[rVV10] C12H8N2Te4 in P-1: theoretical band gap = 0.0 eV
[LDA (VWN)] Pb5Y4Ge in No. 12: theoretical band gap = 0.0 eV
[HSE06+D3(BJ)] HfSnSe2Te2 in P3m1, on the lattice of HfTiSe2Te2: theoretical band gap = 0.0 eV
[r2SCAN meta-GGA] PuB2C in No. 166, biaxially strained by +1.5% in the (10-10) plane: theoretical band gap = 0.0 eV; vs measured: unstrained PuB2C (R-3m): band gap = 0 eV (a metal, no gap)